Simulation summary

Rb3Ti3O(PO4)3(P2O7) (Pca21) / optB88-vdW / lattice parameter along the a axis 18.357 Å / unit cell dimension b 6.345 Å / cell length c 14.864 Å [experimental value: a = 18.297, b = 6.304, c = 14.794 Å (orthorhombic, single crystal, 296.15 K, single-crystal XRD, on the paper's own axes)]
lanthanum nickel dicarbide (Amm2, no. 38) / r2SCAN0 / lattice parameter along the a axis 3.973 Å / unit cell dimension b 4.512 Å / cell length c 6.156 Å [experimental value: a = 3.957, b = 4.561, c = 6.199 Å (orthorhombic CeNiC2 type, 300 K, neutron powder diffraction, on the paper's own axes)]
A15 vanadium-gallium (Pm-3n, no. 223) / r2SCAN+D3 / lattice parameter along the a axis 4.778 Å [experimental value: a = 4.816 Å (A15)]
ferrous aluminate (Fd-3m, no. 227) / GGA-PBE / lattice parameter along the a axis 8.211 Å [experimental value: a = 8.119 Å (spinel)]
α-nitrate of potash / PBE0 / lattice parameter along the a axis 6.565 Å / unit cell dimension b 5.443 Å / cell length c 9.215 Å [experimental value: a = 5.41 Å (oP20, on the paper's own axes)]
LuAg2 (I4/mmm) / RPBE / lattice parameter along the a axis 3.724 Å / cell length c 9.308 Å [experimental value: a = 3.628, c = 9.113 Å (MoSi2 type)]
TbN (Fm-3m) / vdW-DF2 / lattice parameter along the a axis 5.037 Å [experimental value: a = 4.92 Å]
Bi1 P2 S7 Tl2 (C2/c, no. 15) / GGA-PBE / lattice parameter along the a axis 23.720 Å / unit cell dimension b 6.812 Å / cell length c 19.372 Å / angle β between lattice vectors a and c 119.76 degrees